Simulation summary

[HISS+SOC] KAgO2 in #15: volume = 19.7 Å³/atom
[HSE06 hybrid DFT] Ca3AuN in Pm-3m, +2.4% uniaxial strain along [001]: volume = 22.9 Å³/atom [lab value: unstrained Ca3AuN (Pm-3m): volume 22.42 Å³/atom (diffraction)]
[DFT-LDA] ordered Hf0.5Ti0.5O2 in #11: volume = 10.3 Å³/atom
[r2SCAN+SOC] NaZnSeH in #166, (11-20)-plane biaxial strain: +1.5%: volume = 18.7 Å³/atom